DFT results

crystal, symmetry, theory, remark, volume [Å³/atom], measured
LiCoAs, P4/nmm, DFT (PBEsol), -, 13.8, -
HfNi2GaAs, I4mm, DFT (PBE), -, 14.9, -
BaSe₂, C2/c, SevenNet-0 (machine-learned potential), doubtful, 34.7, volume = 33.10 Å³/atom (diffraction)
Tl₂AgTiF₆, Fm3̄m, DFT (PBE), -, 18.5, -
TaNbS₂Se₂, Cm, PBE+D3(BJ), -, 19.9, -
HfTiO₄, P2₁/m, PET-MAD-S 1.6 (machine-learned potential), -, 10.8, -
Mg2Pt2TiMnO8, C2/m, DFT (PBEsol), -, 12.0, -
VMoN₂, P3̄m1, PET-OMAD-S (machine-learned potential), -, 9.1, -
ScInN₂, Pmmn, r²SCAN+rVV10, -, 12.0, -
TaNbN₂, Pc, DFT (r2SCAN), -, 10.8, -
Nb4As3P, C2, SevenNet-l3i5 (machine-learned potential), -, 17.5, -
Ba₄F₄I₃Cl, I4mm, SevenNet-l3i5 (machine-learned potential), -, 29.7, -